SrMg2CS (P3m1), neutral interstitial S (S_i), 30 atoms per supercell; HSE06@PBE; calculated widest DOS gap near the Fermi level EF 1.814 eV; calculated gap between the highest occupied and lowest unoccupied levels 1.814 eV
Al7P3As4 (C2), Zn substituting for Al (site 2 of 4), 1 in 14; DFT (LDA); calculated widest DOS gap near the Fermi level EF 1.335 eV; calculated gap between the highest occupied and lowest unoccupied levels 0.000 eV
Mo2SBr2 (Cmcm), neutral Mo interstitial, 30-atom cell; rVV10; calculated widest DOS gap near the Fermi level EF 0.429 eV; calculated gap between the highest occupied and lowest unoccupied levels 0.429 eV; vs experimental value: Mo2SBr2 (Cmcm): band gap = 1.64 eV (single crystal, direct, freshly cleaved bulk crystal surface, p-type, scanning tunneling spectroscopy)
InAlO3 (P63/mmc), substitutional N on the O site (N_O) (4-fold site), 1 out of 18; PBE+D3(BJ); calculated widest DOS gap near the Fermi level EF 1.949 eV; calculated gap between the highest occupied and lowest unoccupied levels 0.000 eV
ordered HgSe0.5Te0.5 (P3m1), neutral antisite Se on the Hg sublattice (Se_Hg) (next to 1 Se and 3 Te), 36 atoms per supercell; hybrid DFT (HSE06); calculated widest DOS gap near the Fermi level EF 0.225 eV; calculated gap between the highest occupied and lowest unoccupied levels 0.225 eV
Mg2CdZnO4 (P3m1), neutral Zn-on-Cd antisite (site 2 of 2), 48-atom cell; HSE06@PBE; calculated widest DOS gap near the Fermi level EF 2.136 eV; calculated gap between the highest occupied and lowest unoccupied levels 2.136 eV
orthorhombic BaSi2; hybrid DFT (HSE06); calculated widest DOS gap near the Fermi level EF 1.342 eV; calculated gap between the highest occupied and lowest unoccupied levels 1.342 eV; vs experimental value: band gap = 1.24 eV (diffuse reflectance)
Hg2ZnTe3 (P1), neutral Zn vacancy (V_Zn) (site 1 of 2), 24 atoms per supercell; DFT (r2SCAN); calculated widest DOS gap near the Fermi level EF 0.344 eV; calculated gap between the highest occupied and lowest unoccupied levels 0.000 eV
HfZr3O8 (P-4m2), Ta substituting for Zr (site 2 of 2), 8.33% Ta; DFT (LDA) (remark: doubtful: the moment doesn't fit the electron count, so bands are partly filled on this k-mesh); calculated widest DOS gap near the Fermi level EF 3.822 eV; calculated gap between the highest occupied and lowest unoccupied levels 0.000 eV
ZnScGaO4 (R3m); hybrid DFT (HSE06); calculated widest DOS gap near the Fermi level EF 4.189 eV; calculated gap between the highest occupied and lowest unoccupied levels 4.189 eV
Ge5SnN8 (Pm), neutral Ge vacancy (site 1 of 5), 28-atom cell; hybrid DFT (HSE06) (remark: doubtful); calculated widest DOS gap near the Fermi level EF 0.651 eV
ordered In0.25Ga0.25Al0.5N (Pm), substitutional C on the N site (C_N) (next to 3 Al and 1 Ga), 25% C doping; DFT (PBE) (remark: doubtful); calculated widest DOS gap near the Fermi level EF 0.810 eV